DFT results

HfAu3NaTe4 [No. 215] | r2SCAN + SOC | E_g (r2SCAN+SOC): 0.86 eV
BeOsSi [No. 107] | r2SCAN + SOC | E_g (r2SCAN+SOC): 0.66 eV
PaFrAs2 [No. 166] | r2SCAN + SOC | E_g (r2SCAN+SOC): 1.17 eV
C13H11NO3S [P-1] | r2SCAN + SOC | E_g (r2SCAN+SOC): 2.03 eV
KNaNb2O6 [Pm] | r2SCAN + SOC | E_g (r2SCAN+SOC): 2.43 eV
Cs2KAu3As2 [R-3m] | r2SCAN + SOC | E_g (r2SCAN+SOC): 1.41 eV
AgSeS5 [No. 2] | r2SCAN + SOC | E_g (r2SCAN+SOC): 0.59 eV
YRaLiS3 [No. 63] | r2SCAN + SOC | E_g (r2SCAN+SOC): 2.31 eV
InAgBa2Te5 [No. 36] | r2SCAN + SOC | E_g (r2SCAN+SOC): 0.52 eV
cubic strontium chloride | r2SCAN + SOC | E_g (r2SCAN+SOC): 5.98 eV [lab value: band gap = 7.5 eV (Cl K and L2)]
Ba2SrV2O8 [R-3m] | r2SCAN + SOC | E_g (r2SCAN+SOC): 4.17 eV
Zn2Ba2CsF9 [No. 160] | r2SCAN + SOC | E_g (r2SCAN+SOC): 5.80 eV